Li2TaAsO6 in P4/m
functional: DFT-HSE06
calculated band gap E_g: 2.1 eV

ScTaN2 in #194, +0.75% shear strain between [11-20] and [0001]
functional: WC
calculated band gap E_g: 0.0 eV

IrOS in #156
functional: vdW-DF
D(E) averaged from about 0.2 eV below to about 0.2 eV above E_F: 1.042 states/eV per atom
average band velocity magnitude at E_F: 1.873 10⁵ m/s

Cr2VWMn4 in R-3m, +2.25% biaxial strain in the (0001) plane
functional: DFT-PBEsol
average volume per atom: 12 Å^3/atom

FeCo3S8 in #148, -1% biaxial strain in the (0001) plane
functional: HSEsol
net spin moment: 0.2 μB/atom

ReMo3O12 in #6
functional: rVV10
D_calc: 5.440 g/cm^3
average nearest-neighbor distance: 1.803 Å
cell parameter a: 3.806 Å
unit-cell parameter b: 3.766 Å
c-axis lattice parameter: 14.19 Å
∠(a, c) of the conventional cell: 90.65 deg

Hg5Se2Te3 in #160
functional: PET-MAD-S 1.6 (machine-learned potential)
average volume per atom: 33 Å^3/atom

hcp Sn
functional: rev-vdW-DF2
remark: doubtful
energy difference ΔE with respect to the Pm-3m phase: 7.34 meV atom⁻¹

19H-SiC
functional: PET-OMAD-S (machine-learned potential)
average volume per atom: 10 Å^3/atom
measured: volume = 10.34 Å³/atom (diffraction)

ZrSiO4 in #141, -4.5% uniaxial strain along [110]
functional: PET-MAD-S 1.6 (machine-learned potential)
strain energy: 10.68 meV atom⁻¹
uniaxial normal stress (compression negative): -6.904 GPa

SrSc2TiO6 in #155, on the lattice of BaSc2TiO6
functional: PBE+U
calculated minimum vertical band gap: 2.443 eV

γ-In2S3, -2% biaxial strain in the (0001) plane
functional: PBE+D3(BJ)
softest optical mode frequency at q = 0 (negative if unstable): -75.58 cm^-1

Ca2NCl in R-3m, -3% uniaxial strain along [0001], other dimensions held
functional: DFT-PBEsol
static dielectric constant κ: 13

Hg2SSe in #115, +1% uniaxial strain along [001], other dimensions held
functional: DFT-r2SCAN
softest optical mode frequency at q = 0 (negative if unstable): 15.38 cm^-1

ZrSnS4 in #156
functional: DFT-r2SCAN
remark: doubtful: it includes the strain energy of another functional's geometry
ΔH_f: -1.2 eV atom⁻¹

cubic Na3Sb
functional: DFT-PBEsol
average volume per atom: 26 Å^3/atom
measured: Na3Sb (P63/mmc): volume = 29.48 Å³/atom (diffraction)

SnSiO4 in #69, at 6 GPa
functional: SevenNet-l3i5+D3(BJ) (machine-learned potential)
average volume per atom: 22 Å^3/atom

AlGaZnO4 in R3m
functional: PBE+D3(BJ)
electron band mass: 0.25 mₑ

B2 AlPd in Pm-3m
functional: PET-MAD-S 1.6 (machine-learned potential)
polycrystalline longitudinal sound velocity: 5.339 km/s
shear sound speed (polycrystalline): 2.660 km/s
θ_D from the mean sound velocity: 366.9 K

MoW3S8 in R3m
functional: PBE+D3(BJ)
remark: without LO-TO splitting
highest optical phonon frequency at Γ: 444 cm^-1

SnSi3CGe3 in #8
functional: DFT-PBEsol
average volume per atom: 20 Å^3/atom

Li3NO4 in Pnma
functional: DFT-PBE
bulk modulus: 75 GPa

KC8 in Fddd
functional: DFT-PBE
average volume per atom: 13 Å^3/atom

Li2TaVO6 in #146, +3% uniaxial strain along [0001]
functional: optB88-vdW
remark: doubtful
electron band mass: 3.14 mₑ